DFT results

2H-S2Sn (P-3m1, #164) by DFT-LDA => elastic constant C33 34.53 GPa, elastic constant C44 15.20 GPa, Poisson's ratio (Hill) 0.246 [experiment: C33 = 39 GPa (2H (also labelled 1T), trigonal berndtite, single crystal, 295 K, rho*v_L^2 from time-domain Brillouin scattering velocity)]
InAl2Sb3 (P3m1) by GGA-PBEsol => elastic constant C33 96.33 GPa, elastic constant C44 23.16 GPa
SSe2Zn3 (I-4m2, #119) by GGA-PBE => elastic constant C33 84.06 GPa, elastic constant C44 39.61 GPa, Poisson's ratio (Hill) 0.295, polycrystalline P-wave velocity 4.565 km/s, vt (polycrystal) 2.462 km/s, elastic-constant Debye temperature TD 290.2 K
GePbSi6 (P3m1, #156) by GFN1-xTB (tight binding) => elastic constant C33 125.2 GPa, elastic constant C44 21.57 GPa
InBi (P4/nmm) by GGA-PBEsol => elastic constant C33 44.87 GPa, elastic constant C44 31.23 GPa
NTa (P6_3/mmc, #194) by GGA-PBEsol => elastic constant C33 819.5 GPa, elastic constant C44 267.2 GPa
chalcopyrite As2MgSn (I-42d, #122) by r²SCAN => elastic constant C33 74.04 GPa, elastic constant C44 35.39 GPa, Poisson's ratio (Hill) 0.297, polycrystalline P-wave velocity 4.459 km/s, vt (polycrystal) 2.394 km/s, elastic-constant Debye temperature TD 263.3 K
wurtzite AlAs (P6_3mc, #186) by GGA-PBE => elastic constant C33 141.3 GPa, elastic constant C44 31.70 GPa, Poisson's ratio (Hill) 0.259, hardness (Vickers, empirical estimate) 5.825 GPa, polycrystalline P-wave velocity 5.748 km/s, vt (polycrystal) 3.276 km/s [experiment: AlAs (F-43m): Poisson's ratio = 0.27, Knoop hardness = 5 GPa, longitudinal speed of sound = 5.7 km/s (approximate, derived from GaAs/AlAs superlattice line frequencies with elastic model, along growth axis, Raman folded acoustic phonons)]